Computed values

TiSiC2 (P63mc) by PBE => E_f -0.12 eV atom⁻¹
ZrPCl (P3m1), at a (0001) biaxial strain of +0.8% by PBE+D3(BJ) => a-axis lattice constant 3.691 Å, lattice constant c 5.900 Å
3R-tungsten disulfide, 2D sheet, 2-layer stack by vdW-DF-cx (remark: doubtful) => valence band maximum below the vacuum level 5.42 eV; vs experimental value: WS2 (R3m): ionisation energy 5.74 eV (film, 1 layer)
AgAlSb4O12 (P2/m) by r2SCAN (remark: doubtful) => near-Fermi-level density of states (DOS, window half-width ≈ 0.4 eV) 0.044 states/eV per atom
CuZnSSe (P3m1) by PET-OMat-S (machine-learned potential) => volume 20.5 Å³/atom
W3S4Se2, sheet by PBEsol (remark: doubtful) => valence band maximum below the vacuum level 5.77 eV
HfSiO4 (I41/amd), (110) surface, 9.3 Å film by MACE-MPA-0 (machine-learned potential) => surface formation energy 1.22 J m-2
CuFe (R-3m), (11-20) surface, 7.4 Å thin film by PBEsol => mean nearest-neighbor separation 2.406 Å, z_max − z_min of the slab's atomic positions 6.084 Å, minimum distance between any two atoms 2.356 Å
rhombohedral sodium niobate (R3c) by HSE06@PBE => theoretical band-gap energy 4.58 eV; vs experimental value: NaNbO3 (Pbcm): band gap 3.4 eV (approximate typical value)
SrCaCu2Sb2 (P-3m1) by PBEsol (remark: doubtful) => near-Fermi-level density of states (DOS, window half-width ≈ 0.2 eV) 0.064 states/eV per atom
vacancy-ordered double perovskite Cs2SnCl6 (Fm-3m) by PET-MAD-S 1.6 (machine-learned potential) => E_f -1.81 eV atom⁻¹
WMoSi4 (Cmme), neutral vacant tungsten site (Va_W), 36-atom supercell, referenced to the pure elements by PBEsol => defect formation energy 3.41 eV